| crystal | symmetry | system | functional | remark | result | lab value |
|---|---|---|---|---|---|---|
| ErAu2 | I4/mmm | - | optB88-vdW | - | E_form -1.0 eV atom⁻¹ | - |
| LaVI5O16 | P2_1/c, No. 14 | - | BEEF-vdW | - | V spin moment 0.69 μ_B | - |
| skutterudite rhodium triarsenide | - | - | B3LYP | - | elastic stiffness coefficient c33 226 GPa; elastic stiffness coefficient c44 76.8 GPa; elastic stiffness coefficient c66 76.8 GPa | - |
| rock-salt strontium oxide | - | single point on the r2SCAN geometry | LC-ωPBE | - | computed energy band gap 10.2 eV | band gap = 5.7 eV |
| cuprostibite (dicopper antimonide) | - | - | r2SCAN+rVV10 | - | mean atomic volume 16 Å3/atom | volume = 16.28 Å³/atom (diffraction) |
| tetragonal sodium borohydride | P4_2/nmc, No. 137 | - | B3LYP | in the model cell's axes, which needn't be the real crystal's | elastic stiffness coefficient c11 34.1 GPa; elastic stiffness coefficient c12 5.3 GPa; elastic stiffness coefficient c13 12.5 GPa; elastic stiffness coefficient c33 37.5 GPa; elastic stiffness coefficient c44 8.7 GPa; elastic stiffness coefficient c66 4.1 GPa | - |
| Ba3Bi2TeO9 | P-3c1 | - | r2SCAN+D4 | - | E_form -2.1 eV atom⁻¹ | - |
| columbite cobalt niobate | - | - | PBE+D3 | D3 may have made this false; of the electrons alone, at long wavelengths | RI 2.82; n_max − n_min 0.290 | - |
| B4C (boron carbide) | Cm, No. 8 | - | rev-vdW-DF2 | - | mean atomic volume 7 Å3/atom | - |
| Ca4GdO(BO3)3 | Cm | - | r2SCAN+D3 | - | computed minimum direct energy gap 5.01 eV | - |
| Ba3NiTa2O9 (barium nickel tantalate) | P-3m1, No. 164 | - | BLYP | - | E_form -2.8 eV atom⁻¹ | - |
| EuZn2P2 | P-3m1 | - | BEEF-vdW | - | speed of sound for longitudinal waves 4.56 km/s; transverse sound velocity 2.71 km/s; T_D 326 K | - |